First-principles data

Task: estimate the HSE06 hybrid DFT result for the Sr-Zn-Ga compound Sr4Zn3Ga in Pmm2.
Answer: calculated bandgap 0.0 eV

Task: estimate the r2SCAN meta-GGA result for MoNbCSi in R3m (3 GPa) (remark: doubtful).
Answer: unit cell dimension c 19.24 Å

Q: What does HSE06 hybrid DFT give for BaSrCa4P2As2 in I4mm (constrained to the BaSrCa4P2Sb2 lattice)?
A: The calculated lowest direct band-gap energy E_dir is 2.119 eV.

Q: What does DFT (PBEsol) give for gold silver germanide (Au4Ag4Ge) in I4/mmm (constrained to the Au4Ag4Sn lattice)?
A: The average DOS within approximately ±0.2 eV of the Fermi level is 0.300 states/eV per atom.

Task: estimate the r2SCAN meta-GGA result for chromium in Im-3m (+1% (001) biaxial strain, out-of-plane dimension fixed) (remark: doubtful: two programs disagree under PBEsol).
Answer: k (589 nm) 4.196 and k (193 nm) 2.276

Q: What does PET-OMAD-S (machine-learned potential) give for scandium indium nitride (ScIn3N4) in Pm-3m?
A: The arithmetic mean of the Voigt and Reuss shear moduli is 107.9 GPa, the Young's modulus (Voigt–Reuss–Hill average) is 270.5 GPa, the elastic tensor component C11 is 299.6 GPa, the elastic tensor component C12 is 124.7 GPa, the elastic tensor component C44 is 124.1 GPa and the VRH Poisson's ratio is 0.254.

Q: What does HSE06+D3(BJ) give for gold aluminum gallium selenide (Au2AlGaSe4) in I222?
A: The calculated bandgap is 1.6 eV.

Q: What does r2SCAN meta-GGA give for LuScCu2O2Se2 in P4mm (-4.5% [110] uniaxial strain, lateral dimensions fixed)?
A: The electron band mass is 1.07 m₀.

Q: What does HSE06 hybrid DFT give for Ge2As2Te5 in P-3m1?
A: The calculated bandgap is 0.5 eV.

Q: What does SG4 give for sodium zinc fluoride (Na2ZnF4) in I4/mmm?
A: The volume per atom is 14 A^3/atom.

Task: estimate the LDA (VWN) result for the Mg-Gd-Cu compound Mg2GdCu in I4/mmm.
Answer: magnetic moment per atom 0.0 μ_B/atom

Q: What does HSE06 hybrid DFT give for cubic perovskite TlNiF3 (-1% (110) biaxial strain)?
A: The strain energy per atom is 1.242 meV/atom and the ⟨σ_∥⟩ (tension positive) is -1.446 GPa.

As measured, AgGaO2 (Pna21) has a volume of 13.59 Å³/atom (293 K, diffraction).
Task: estimate the DFT (PBEsol) result for alpha-silver gallium oxide.
Answer: volume per atom 12 A^3/atom

Q: What does DFT (PBEsol) give for the Co-Pt-Cu compound CoPtCu5 in R3m (-2.4% (0001) biaxial strain) (remark: doubtful)?
A: The strain energy per atom is 19.43 meV/atom.

Q: What does MEAM (force field) give for the Mn-Fe compound MnFe in Pm-3m?
A: The E − E(CuPt-type) is -6.18 meV/atom.

Task: estimate the rSCAN result for barium lanthanum tantalum oxide (Ba2LaTaO6) in R-3 (+1.5% [1-100] uniaxial strain, lateral dimensions fixed) (remark: doubtful).
Answer: m_h* (harmonic average over directions) 1.818 m₀

Task: estimate the DFT (PBEsol) result for sodium beryllium phosphide (NaBe4P3) in R-3m.
Answer: electron band mass 0.35 m₀

Q: What does r2SCAN meta-GGA give for HfTi2NiSi4 in Pm?
A: The average DOS within approximately ±0.2 eV of the Fermi level is 0.505 states/eV per atom.

Q: What does DFT (PBEsol) give for the Ba-Co-Ga compound BaCoGa6 in P4/mmm (5 GPa)?
A: The volume per atom is 18 A^3/atom.

Task: estimate the DD-r2SCANH result for InGeO3 in P-31m.
Answer: calculated bandgap 3.6 eV

Experiment gives unstrained ZrB12 (Fm-3m) a volume of 7.81 Å³/atom (140 K, diffraction).
Q: What does DFT (PBEsol) give for zirconium dodecaboride in Fm-3m (+2.4% (111) biaxial strain)?
A: The volume per atom is 8 A^3/atom.

Task: estimate the r2SCAN+SOC result for the Sr-Pt-Au-Ga compound Sr2PtAuGa12 in I4/mmm.
Answer: ΔH_f -0.5 eV per atom

Task: estimate the r2SCAN meta-GGA result for the Sc-Ag-Zn-Al compound Sc4AgZn2Al in C2.
Answer: volume per atom 19 A^3/atom

Q: What does DFT (PBEsol) give for lanthanum ruthenium chromium silicide (LaRuCrSi2) in I-4m2?
A: The lowest Γ-point phonon frequency excluding acoustic modes (imaginary reported as negative) is 137.7 cm^-1.

Q: What does HSE06 hybrid DFT give for magnesium cadmium telluride (MgCd3Te4) in Pmm2?
A: The calculated bandgap is 1.9 eV.

Q: What does DFT (PBEsol) give for Al2SSeTe in P1 (P1 site ordering, fraction of unlike pairs = 62%) (remark: doubtful: it relaxed to a cell whose proportions differ from the given one's by over 8%)?
A: The volume per atom is 26 A^3/atom.

Task: estimate the HSE06 hybrid DFT result for barium osmium platinum oxide (BaOsPtO6) in P-31c.
Answer: highest spin moment of any atom 1.402 Bohr magnetons

Q: What does r2SCAN meta-GGA give for scandium titanium tin nitride (ScTiSnN) in P-3m1?
A: The volume per atom is 16 A^3/atom.

Task: estimate the LAK result for B3NAs2 in P3m1.
Answer: average DOS within approximately ±0.4 eV of the Fermi level 0.017 states/eV per atom

Q: What does PBEsol+D3(BJ) give for the Ba-Au-Sn compound BaAuSn3 in I4mm (-3% (001) biaxial strain)?
A: The calculated bandgap is 0.0 eV.

Task: estimate the r2SCAN meta-GGA result for the Nb-V-Rh compound NbV4Rh5 in P4/mmm (+2.4% [100] uniaxial strain, lateral dimensions fixed).
Answer: average DOS within approximately ±0.2 eV of the Fermi level 1.081 states/eV per atom, strain energy per atom 9.630 meV/atom and σ (uniaxial, tension positive) 8.881 GPa

Q: What does MACE-MPA-0 (machine-learned potential) give for the Hf-Sn compound Hf2Sn in I4/mmm?
A: The lowest Γ-point phonon frequency excluding acoustic modes (imaginary reported as negative) is 102.8 cm^-1.